First-principles data

* Zn3CdGa2N2O4 in P1, triclinic, +0.75% uniaxial strain along [100]: r²SCAN distance from N to its farthest first-shell neighbor 2.178 Å, strain averaged over the two transverse directions -0.212 %
* Zr2Cu2GeSiSb2 in P-4m2, tetragonal: LDA formation enthalpy -0.47 eV per atom
* Rh6CoPt in Cmmm, orthorhombic: HSE03 calculated band gap 0.00 eV
* V3Al in Cmcm: PBEsol+DMFT max. long-lived d moment (PM state) 0.260 μ_B, largest instantaneous d-electron local moment 1.950 μ_B, quasiparticle mass enhancement 1/Z 1.330
* GaAl2As3 in P3m1, trigonal: GGA-PBEsol single-crystal elastic constant C33 149.6 GPa, single-crystal elastic constant C44 31.66 GPa, VRH Poisson's ratio 0.270, Vickers hardness (empirical model) 5.897 GPa, longitudinal sound velocity vl (polycrystalline) 5.435 km s⁻¹, transverse acoustic velocity vT in polycrystalline form 3.051 km s⁻¹
* Ta2Mo4C3 in C2/m, monoclinic, C2/m order with 44% unlike pairs: PET-OMat-S (machine-learned potential) ΔE relative to the C2/m ordered structure (50% unlike pairs) 20.52 meV atom⁻¹
* Cd4HgZnS6 in P3m1, trigonal: PET-OMAD-S (machine-learned potential) (remark: without LO-TO splitting) highest phonon wavenumber at q = 0 (without LO–TO splitting) 317 cm⁻¹
* In3AlGa2As3Sb3 in P31m, trigonal: r²SCAN shear modulus (VRH average) 30.51 GPa, E_Hill 77.36 GPa, single-crystal elastic constant C11 100.9 GPa, single-crystal elastic constant C12 38.22 GPa, single-crystal elastic constant C13 25.66 GPa
* FeCuSi in Cmcm, orthorhombic: GGA-PBEsol length of lattice vector a 3.933 Å, b 6.814 Å, cell parameter along the c axis 4.976 Å, D_calc 7.345 g cm⁻³, mean nearest-neighbor separation 2.342 Å, shortest Fe–neighbor distance in the first coordination shell 2.488 Å
* PdGe3P4 in I-42m, on the lattice of PdSi3P4: SCAN calculated band gap 0.23 eV
* zinc-blende indium(III) antimonide in F-43m, cubic: r²SCAN V/N 35.3 Å^3/atom; vs experimental value: volume = 33.85 Å³/atom (diffraction)
* TaWCo4Al2 in P4/mmm, tetragonal: PBEsol+DMFT max. long-lived d moment (PM state) 0.518 μ_B, largest instantaneous d-electron local moment 1.461 μ_B, quasiparticle mass enhancement 1/Z 1.842